{"compound": "Nb2Ta2ZrHf", "space_group": "Cm, No. 8", "method": "r2SCAN meta-GGA", "volume [Å³ per atom]": 19.4}
{"compound": "MgFeAlO4", "space_group": "Imma", "method": "GGA-PBEsol", "remark": "not the ground state", "volume [Å³ per atom]": 9.9}
{"compound": "Bi2CaO6", "space_group": "P-31m, No. 162", "method": "HSE06 hybrid DFT", "volume [Å³ per atom]": 14.7}
{"compound": "BiTa3Li12O16", "space_group": "R3m, No. 160", "method": "HSE06 hybrid DFT", "volume [Å³ per atom]": 9.5}
{"compound": "L21 AlCo2Zr", "method": "SevenNet-l3i5 (machine-learned potential)", "volume [Å³ per atom]": 14.1}
{"compound": "CdZnMg4O6", "space_group": "C2, No. 5", "method": "ωB97X", "volume [Å³ per atom]": 10.3}
{"compound": "BeMg3Ge4P8", "space_group": "C2, No. 5", "method": "DFT-LDA", "volume [Å³ per atom]": 20.4}
{"compound": "Ni2CoFe", "space_group": "P-3m1, No. 164", "method": "GGA-PBEsol", "volume [Å³ per atom]": 10.6}
{"compound": "Pd5HgSe", "space_group": "P4/mmm", "method": "PET-MAD-S 1.6 (machine-learned potential)", "volume [Å³ per atom]": 16.6}
{"compound": "BaSb2Ga2O7", "space_group": "R32, No. 155", "method": "GGA-PBEsol", "volume [Å³ per atom]": 17.9}
{"compound": "Ni2IrGe2Si", "space_group": "P4mm, No. 99", "method": "r2SCAN meta-GGA", "volume [Å³ per atom]": 13.7}
{"compound": "LaBaSi2", "space_group": "Cmcm, No. 63", "method": "GGA-PBEsol", "volume [Å³ per atom]": 27.8}
{"compound": "In3YZn2Ge2N8", "space_group": "C2, No. 5", "method": "GGA-PBEsol", "volume [Å³ per atom]": 13.6}
{"compound": "Ba5Bi2O2", "space_group": "C2/m", "method": "DFT-LDA", "volume [Å³ per atom]": 32.4}
{"compound": "ZrV2N4", "space_group": "Cmcm", "method": "PET-OMat-S (machine-learned potential)", "volume [Å³ per atom]": 9.8}
{"compound": "AlNi6Ti5", "space_group": "Immm, No. 71", "method": "PET-OMat-S (machine-learned potential)", "volume [Å³ per atom]": 13.2}
{"compound": "In3PSb2", "space_group": "P-3m1, No. 164", "method": "GGA-PBEsol", "volume [Å³ per atom]": 25.0}
{"compound": "Y4ZnAl3", "space_group": "P4/mmm", "method": "GGA-PBEsol", "volume [Å³ per atom]": 22.5}
{"compound": "Be4SO3", "space_group": "Imma, No. 74", "method": "SevenNet-0 (machine-learned potential)", "volume [Å³ per atom]": 8.8}
{"compound": "Ag3I2ClBr6", "space_group": "C2/m, No. 12", "method": "PET-OMAD-S (machine-learned potential)", "volume [Å³ per atom]": 29.1}
{"compound": "NiNb2", "space_group": "P4/nmm, No. 129", "method": "MACE-MPA-0 (machine-learned potential)", "volume [Å³ per atom]": 15.8}
{"compound": "Sc5MnCu4", "space_group": "P4/mmm", "method": "GGA-PBEsol", "volume [Å³ per atom]": 16.3}
{"compound": "AgZn3Cu2Y6", "space_group": "I4mm, No. 107", "method": "PET-OMAD-S (machine-learned potential)", "volume [Å³ per atom]": 21.5}
{"compound": "TlSmTe2", "space_group": "R-3m, No. 166", "method": "MACE-MPA-0 (machine-learned potential)", "volume [Å³ per atom]": 36.8}
{"compound": "Sr4RbCs3Sb4", "space_group": "I4mm, No. 107", "method": "GGA-PBEsol", "volume [Å³ per atom]": 45.7}
{"compound": "SnZn3RhLa3Ge", "space_group": "P-6, No. 174", "method": "r2SCAN meta-GGA", "volume [Å³ per atom]": 23.0}
{"compound": "Mg3Tb", "space_group": "Fm-3m", "observed": "volume = 24.27 Å³/atom (diffraction)", "method": "r2SCAN meta-GGA", "volume [Å³ per atom]": 24.3}
{"compound": "Hf6C5O", "space_group": "C2/m, No. 12", "method": "SevenNet-0 (machine-learned potential)", "volume [Å³ per atom]": 12.4}
{"compound": "Ti2CoIn", "space_group": "P-1", "method": "r2SCAN meta-GGA", "volume [Å³ per atom]": 16.7}
{"compound": "Ni7PtMnPd3", "space_group": "Pmm2, No. 25", "method": "GGA-PBEsol", "volume [Å³ per atom]": 12.1}
{"compound": "scandium niobate (ScNbO4)", "space_group": "C2/c, No. 15", "method": "GGA-PBEsol", "volume [Å³ per atom]": 10.8}
{"compound": "CoCuAl2", "space_group": "Fm-3m", "method": "SevenNet-0 (machine-learned potential)", "volume [Å³ per atom]": 12.2}